Simulation summary

AgIn5Te8 in P-42m; HISS; theoretical HISS band gap: 1.35 eV; theoretical HISS minimum direct gap minus fundamental gap: 0.00 eV; vs expt.: band gap = 1.11 eV (optical)
ZnTe; HISS; theoretical HISS band gap: 2.61 eV; theoretical HISS minimum direct gap minus fundamental gap: 0.00 eV; vs expt.: band gap = 2.28 eV (zincblende, 300 K)
LaAgZnAs2 in P2/m; HISS; theoretical HISS band gap: 0.75 eV; theoretical HISS minimum direct gap minus fundamental gap: 0.22 eV
cadmium thiogallate (CdGa₂S₄); HISS; theoretical HISS band gap: 3.82 eV; theoretical HISS minimum direct gap minus fundamental gap: 0.00 eV; vs expt.: band gap = 3.58 eV (300 K)
CuCd2GaS4 in I-42m; HISS; theoretical HISS band gap: 2.43 eV; theoretical HISS minimum direct gap minus fundamental gap: 0.00 eV